First-principles data

CaMg₇WO₃₂S₇ (space group P1) | r²SCAN0 | mean atomic volume: 11.5 Å3/atom
HfV2O7 (space group C2/c) | r2SCAN meta-GGA | mean atomic volume: 16.9 Å3/atom; vs observed: HfV2O7 (Pa-3): volume = 16.77 Å³/atom (diffraction)
ReNb₃₅N₁₈ (space group Cm) | r2SCAN meta-GGA | mean atomic volume: 13.4 Å3/atom
Ag3ReO4Se (space group P213) | r2SCAN meta-GGA | mean atomic volume: 19.4 Å3/atom
Ti₃Hf₂KC₄O₂ (space group P-3m1) | r2SCAN meta-GGA | mean atomic volume: 11.8 Å3/atom
Tl2TiO5 (space group Pbam) | HSE06 hybrid DFT | mean atomic volume: 12.7 Å3/atom
K4Ti7O14 (space group P21) | r2SCAN meta-GGA | mean atomic volume: 13.7 Å3/atom
Na4TiTeSe3 (space group P21) | r²SCAN+rVV10 | mean atomic volume: 25.8 Å3/atom
WAl₁₅O₂₄ (space group R32) | r2SCAN meta-GGA | mean atomic volume: 8.7 Å3/atom
Hg₃Cd₄O₇HCl (space group C2/m) | r²SCAN+rVV10 | mean atomic volume: 15.2 Å3/atom
MoO₃ (space group R3c) | r²SCAN+U | mean atomic volume: 13.4 Å3/atom; vs observed: MoO3 (Pnma): volume = 12.69 Å³/atom (diffraction)
KNa₇C₈O₁₆ (space group P1) | r²SCAN+rVV10 | mean atomic volume: 11.8 Å3/atom
alpha-BiB₃O₆ (space group C2) | HSE06 hybrid DFT | mean atomic volume: 11.9 Å3/atom; vs observed: volume = 11.13 Å³/atom (diffraction)
ZnTi₅Sb₂ (space group I4/mcm) | r²SCAN+rVV10 | mean atomic volume: 17.4 Å3/atom
Ta2Fe3Ge2 (space group R3m) | r2SCAN meta-GGA | mean atomic volume: 13.7 Å3/atom
Al₈GaAu₃ (space group Pm-3m) | revTPSS | mean atomic volume: 18.1 Å3/atom